Calculated properties

We ran DFT (r2SCAN) on rhombohedral Na4U3ZrN8 [#166] and found that its energy above the convex hull is 6 meV/atom, its cohesive energy (E_coh) is 5.32 eV atom⁻¹, its density ρ is 7.25 g cm⁻³ and its spin-orbit-corrected formation energy per atom is -1.316 eV atom⁻¹.
We ran r²SCAN+rVV10 on rhombohedral KFe(CO)3(CN)3 [#148] and found that its K 3p electron count per atom (filled states) is 6.0, its mean energy of the filled potassium 3p states measured from the valence band edge is -9.97 eV, its Fe 3d electron count per atom (filled states) is 6.8, its mean energy of the filled iron 3d states measured from the valence band edge is -1.67 eV, its C 2p electron count per atom (filled states) is 2.3 and its mean energy of the filled carbon 2p states measured from the valence band edge is -3.75 eV.
When Sr6Bi3O2 [I4/mmm] is calculated with r²SCAN+rVV10, the imaginary part of the interband dielectric function at 3 eV is 3.8 and the imaginary part of the interband dielectric function at 5 eV is 7.5.
We ran DFT (r2SCAN) on La2CuGaAl6 [P4mm] and found that its spectral width of the hyperbolic regime is 0.00 eV and its mean imaginary part of the interband dielectric function from 800 to 2500 nm is 49.
We ran r²SCAN+rVV10 on hexagonal Ta2Se3S [#187] and found that its DOS at the Fermi level is 0.43 per eV per atom.
When orthorhombic Cs2ZnTe2 [#72] is calculated with r²SCAN+rVV10, the average volume of cesium atoms by Bader partitioning is 42.0 Å3, the average volume of zinc atoms by Bader partitioning is 16.0 Å3 and the average volume of tellurium atoms by Bader partitioning is 53.2 Å3.
When monoclinic Sr2AcBiO6 [#14] is calculated with hybrid DFT (HSE06), the calculated bandgap is 3.39 eV.
We ran r²SCAN+rVV10 on C20H12Ag2O4 [C2/c] and found that its EFG Vzz (Ag) is -13.8 ×10²¹ V/m² and its Ag quadrupolar asymmetry parameter ηQ is 0.93.
We ran DFT (r2SCAN) on orthorhombic CrPtB [#63] and found that its DOS(EF) (with SOC) is 0.44 per eV per atom and its cohesive energy per atom with spin-orbit coupling (SOC) is 5.28 eV atom⁻¹.
When tetragonal PuPd2GeSi [#107] is calculated with DFT (r2SCAN), the product of resistivity and electron mean free path along the least favourable axis is 16.3 ×10⁻¹⁶ Ω m².
When triclinic C16H13NO2 [#2] is calculated with r²SCAN+rVV10, the average volume of carbon atoms by Bader partitioning is 9.7 Å3, the average volume of hydrogen atoms by Bader partitioning is 6.4 Å3, the average volume of oxygen atoms by Bader partitioning is 14.8 Å3 and the average volume of nitrogen atoms by Bader partitioning is 16.4 Å3.
We ran DFT (r2SCAN) on tetragonal NaPuMoO4(SO4) [#82] and found that its ΔEf is -2.32 eV atom⁻¹.
When trigonal Ac3Mg2TcO9 [#164] is calculated with DFT (r2SCAN), the DOS(EF) (with SOC) is 0.32 per eV per atom.
We ran DFT (r2SCAN) on monoclinic Ta8Nb3 [#12] and found that its R(450 nm) is 45 %, its R(550 nm) is 40 %, its R(633 nm) is 51 % and its R(650 nm) is 56 %.
When 3R-MoSeS [R3m] is calculated with r²SCAN+rVV10, the pressure derivative of the band gap is -91.5 meV/GPa, the calculated band gap volume deformation potential is 3.60 eV, the calculated volume deformation potential of the minimum direct band gap is -0.79 eV and the incompressibility K is 39.4 GPa.
When cubic Th2U2N7 [#227] is calculated with DFT (r2SCAN), the Re εr at 633 nm wavelength is 10 and the absorptive part ε2 of the complex permittivity for 633 nm light is 1.6.
We ran DFT (r2SCAN) on tetragonal Rb2SrV4O12 [#125] and found that its EFG Vzz (Rb) is 2.23 ×10²¹ V/m², its Rb quadrupolar asymmetry parameter ηQ is 0.74, its magnitude of the Rb quadrupole coupling constant is 7.19 MHz, its max. NQR freq. (Rb) is 3.91 MHz, its EFG Vzz (Sr) is 0.22 ×10²¹ V/m² and its Sr quadrupolar asymmetry parameter ηQ is 0.00.
When tetragonal Nd4Re2O11 [#86] is calculated with DFT (r2SCAN) (remark: 4f levels left out), the energy above the convex hull is 0.0 meV/atom, the density ρ is 8.22 g cm⁻³ and the spin-orbit-corrected formation energy per atom is -2.941 eV atom⁻¹. When it is measured, the density is 8.14 g/cm³ (directly measured density).
When orthorhombic CsRbC2 [#62] is calculated with r²SCAN shifted to the HSE06 gap, the index of refraction along a at a wavelength of 589 nm is 1.68, the index of refraction for b-polarized light (589 nm) is 1.84 and the index of refraction for c-polarized light (589 nm) is 1.69.
We ran r²SCAN+rVV10 on tetragonal Cs3PdCl7 [#127] and found that its minimum Pd–Cl interatomic distance is 2.32 Å and its minimum Cs–Cl interatomic distance is 3.40 Å.
We ran DFT (r2SCAN) on tetragonal CaY2Sn9 [#123] and found that its volume per atom is 26.1 A^3/atom.
When MnCo3H4 [Pm-3m] is calculated with DFT (r2SCAN), the magnetic moment at the Mn site is 2.84 Bohr magnetons and the magnetic moment at the Co site is 1.35 Bohr magnetons.
When rhombohedral K2CaGeCl6 [#146] is calculated with r²SCAN + SOC, the r2SCAN Eg w/ SOC is 4.14 eV.
We ran DFT (r2SCAN) on orthorhombic Rh6In5Al [#65] and found that its mean imaginary part of the interband dielectric function from 800 to 2500 nm is 20.
We ran DFT (r2SCAN) on Pd3Au2B [Immm] and found that its Re εr at 633 nm wavelength is -5.5 and its absorptive part ε2 of the complex permittivity for 633 nm light is 14.
We ran DFT (r2SCAN) on tetragonal Ti2Pt9Al [#123] and found that its absorption cross section per particle volume (C_abs/V) for a small sphere immersed in water, 400 to 700 nm is 7.1 μm²/μm³ and its absorption cross section per particle volume (C_abs/V) for a small sphere immersed in water, 700 to 1350 nm is 2.8 μm²/μm³.
We ran r²SCAN+rVV10 on hydrodresserite (BaAl2(CO3)2(OH)4·3H2O) and found that its elastic stiffness C11 is 152 GPa, its elastic stiffness C12 is 27.7 GPa, its elastic stiffness C13 is 36.8 GPa, its elastic stiffness C22 is 77.8 GPa, its elastic stiffness C23 is 23.6 GPa and its elastic stiffness C33 is 63.5 GPa.
We ran DFT (r2SCAN) on orthorhombic Gd3NbO7 [#62] and found that its energy above the convex hull is 6 meV/atom, its cohesive energy (E_coh) is 7.04 eV atom⁻¹ and its density ρ is 7.46 g cm⁻³.
We ran DFT (r2SCAN) on orthorhombic Ta2NiRh2 [#36] and found that its ΔEf is -0.43 eV atom⁻¹.
When C6H3ClN2O4 [P21/c] is calculated with r²SCAN+rVV10, the volume per atom is 11.8 A^3/atom. In the lab, it shows a volume of 12.34 Å³/atom (150 K, diffraction).
When rhombohedral BaNi2(PO4)2 [#148] is calculated with r²SCAN+U, the magnetic moment is 0.00 μB per atom.
When orthorhombic Nb13In3 [#38] is calculated with DFT (r2SCAN), the elastic stiffness C44 is 39.8 GPa, the elastic stiffness C55 is 48.0 GPa and the elastic stiffness C66 is 45.0 GPa.